{"compound": "IrSF", "space_group": "P3m1", "method": "RPA@r2SCAN", "ΔH_f [eV per atom]": -0.84}
{"compound": "Be₂Ge", "space_group": "Fm3̄m", "method": "DFT (PBEsol)", "calculated band gap E_g [eV]": 0.00}
{"compound": "RhPtAgAl", "space_group": "F4̄3m", "method": "DFT (PBEsol)", "remark": "doubtful: the cell is unstable against strain in DFT", "elastic stiffness c11 [GPa]": 162.3, "elastic stiffness c12 [GPa]": 210.3, "elastic stiffness c44 [GPa]": 47.09}
{"compound": "AgLiMnAsTe₄", "space_group": "I4̄", "method": "HSE06 hybrid DFT", "net magnetization [Bohr magnetons per atom]": 0.50}
{"compound": "Pb2Hg3S4Se", "space_group": "Imm2", "method": "DFT (PBEsol)", "volume [A^3/atom]": 29.5}
{"compound": "Hf₄Se₅S₃", "space_group": "Pm", "system": "Pm site ordering, fraction of unlike pairs = 54%", "method": "AK13", "calculated band gap E_g [eV]": 1.16}
{"compound": "GaAl₂N₃", "space_group": "Imm2", "method": "r2SCAN meta-GGA", "median photon energy hν for optical transitions [eV]": 8.908}
{"compound": "Co2TiSi2", "space_group": "I4/mmm", "method": "r2SCAN meta-GGA", "density [g cm⁻³]": 5.868, "nearest-neighbor distance averaged over all atoms [Å]": 2.321, "unit-cell edge length a [Å]": 3.627, "lattice parameter c [Å]": 9.549, "⟨d_NN⟩ (Ti site, 16-fold coordination) [Å]": 2.903}
{"compound": "Ti₂TaIr", "space_group": "P4₂/mmc", "method": "r2SCAN meta-GGA", "volume [A^3/atom]": 16.1}
{"compound": "Fe₄CoPdNi₂", "space_group": "I4/mmm", "method": "TASK", "net magnetization [Bohr magnetons per atom]": 1.93}
{"compound": "SrPbOSe2", "space_group": "Pnma", "method": "r2SCAN meta-GGA", "remark": "doubtful: the gap is so narrow that the bands may be crossed or inverted", "calculated band gap E_g [eV]": 0.03}
{"compound": "Sc₃HfAg₄", "space_group": "I4/mmm", "system": "I4/mmm site ordering, fraction of unlike pairs = 50%", "method": "TM", "remark": "doubtful: it includes the strain energy of another functional's geometry", "ΔH_f [eV per atom]": -0.12}
{"compound": "CdHg₂Zn₂S₅", "space_group": "R3m", "method": "SevenNet-l3i5 (machine-learned potential)", "lowest optical-branch frequency at the BZ center (negative for an imaginary mode) [cm-1]": 14.61}
{"compound": "Pd₄In₃Sn₂", "space_group": "C2/m", "method": "HSE06 hybrid DFT", "calculated band gap E_g [eV]": 0.00}
{"compound": "K₂AuI₃Br₂", "space_group": "P1̄", "method": "r2SCAN meta-GGA", "unit-cell edge length a [Å]": 6.698, "lattice parameter b [Å]": 7.174, "lattice parameter c [Å]": 7.665, "density [g cm⁻³]": 4.368, "nearest-neighbor distance averaged over all atoms [Å]": 2.895}
{"compound": "B2 VRu", "system": "pressurized to 4 GPa", "method": "BLYP", "volume [A^3/atom]": 13.9, "lab value": "VRu (Pm-3m) at ambient pressure: volume = 13.37 Å³/atom (diffraction)"}
{"compound": "CrNb₉", "space_group": "P4/mmm", "system": "constrained to the TiNb₉ lattice", "method": "BEEF-vdW", "calculated band gap E_g [eV]": 0.00}
{"compound": "rhombohedral perovskite lanthanum cobalt oxide", "method": "DFT-LDA", "electronic density of states near the Fermi level (within about 0.2 eV) [states/eV per atom]": 0.649}
{"compound": "RuGaCl₆", "space_group": "R3̄", "system": "+3% (0001) biaxial strain, out-of-plane dimension fixed", "method": "HSE06 hybrid DFT", "nearest-neighbor distance averaged over all atoms [Å]": 2.388, "minimum first-shell distance around Ga [Å]": 2.416, "distance from Ga to its farthest first-shell neighbor [Å]": 2.416}
{"compound": "LaCr₂AlO₆", "space_group": "R3", "method": "r2SCAN meta-GGA", "remark": "not the ground state", "K_0 [GPa]": 197}
{"compound": "YCoZn₄", "space_group": "F4̄3m", "method": "r2SCAN meta-GGA", "median photon energy hν for optical transitions [eV]": 1.862}
{"compound": "Sn₂SiSSe₅", "space_group": "P3m1", "method": "revTPSS", "remark": "doubtful: it includes the strain energy of another functional's geometry", "ΔH_f [eV per atom]": -0.36}
{"compound": "RhNi₂Pt₂", "space_group": "C2/m", "method": "MACE-MPA-0 (machine-learned potential)", "ΔH_f [eV per atom]": -0.04}
{"compound": "ZrO2", "space_group": "Pca21", "method": "r2SCAN0", "calculated direct gap E_g,dir [eV]": 6.831, "lab value": "ZrO2 (monoclinic, P21/c): smallest direct gap = 5.3 eV (electron energy loss spectroscopy)"}